Calculated properties

## Ni4AgCuSn2 (Pm)
PBEsol results
volume: 14 Å³ per atom

## Ca6PAsCl6 (P4/mmm)
PET-OMAD-S (machine-learned potential) results
volume: 26 Å³ per atom

## Li2BiNbO6 (P4/m)
SevenNet-l3i5 (machine-learned potential) results
remark: without LO-TO splitting
top optical phonon: 731 cm⁻¹

## MoO3-II (P2_1/m)
rev-vdW-DF2 results
lattice constant a: 3.902 Å
lattice constant b: 3.703 Å
lattice constant c: 7.263 Å
density: 4.683 g/cm³
mean distance to the nearest neighbour: 1.770 Å
β of the conventional cell: 103.4 °
measured: a = 3.954, b = 3.687, c = 7.095 Å (on the paper's own axes); MoO3 (molybdite, orthorhombic, Pnma): density 4.692 g/cm³ (294 K)

## ZrSiO4 (R-3m), external pressure of 2 GPa
HSE06@PBE results
theoretical band gap: 5.4 eV
measured: ZrSiO4 (I41/amd) at ambient pressure: band gap 7.1 eV (estimate from synchrotron-excited luminescence spectra)

## BaRuO2S (P4/mmm)
PBEsol results
remark: doubtful
net moment: 0.3 μB per atom

## MgHfTa2O8 (C2), +0.5% uniaxial strain along [001]
PBE results
lattice constant a: 6.807 Å
lattice constant b: 10.77 Å
lattice constant c: 4.967 Å
density: 8.502 g/cm³
mean distance to the nearest neighbour: 1.952 Å
shortest distance from Mg to its first shell of neighbours: 2.100 Å

## Sn3SiSe8 (P-3m1), biaxial ε∥ = -1.5%, (0001) plane
PET-MAD-S 1.6+D3(BJ) (machine-learned potential) results
volume: 25 Å³ per atom

## ZrWC2 (R-3m)
LDA (VWN) results
density of states within about 0.2 eV of the Fermi level: 0.282 states/eV per atom
mean Fermi velocity: 6.029 10⁵ m/s

## Ga2AsBr (R3m), +1% equibiaxial strain in (0001), other strain components zero
LDA results
lowest optical phonon at the zone centre (negative if imaginary): 36.57 cm⁻¹

## ZnO (F-43m), at 3 GPa
PBE0@PBE results
theoretical smallest direct gap: 3.089 eV
measured: ZnO (zinc blende, F-43m) at ambient pressure: band gap 3.27 eV

## Ga3AlAs4 (Pmm2), [100] axis strained uniaxially by +3%
PET-OMAD-S (machine-learned potential) results
energy relative to the unstrained cell: 5.681 meV/atom
uniaxial stress, positive in tension: 2.660 GPa

## ZrVN2 (R-3m), external pressure of 4 GPa
r2SCAN results
lattice constant a: 3.105 Å
lattice constant c: 14.70 Å
density: 6.907 g/cm³
mean distance to the nearest neighbour: 2.148 Å
shortest distance from V to its first shell of neighbours: 2.124 Å
longest distance from V to its first shell of neighbours: 2.124 Å

## CsAlO2 (Fd-3m)
HSE06@PBE results
theoretical band gap: 6.2 eV

## MgSiN2 (R3m)
PBEsol results
volume: 11 Å³ per atom

## VW2N3 (R32), R32 order with 58% unlike pairs
LDA results
density: 13.70 g/cm³
mean distance to the nearest neighbour: 2.096 Å
lattice constant a: 4.834 Å
lattice constant c: 16.55 Å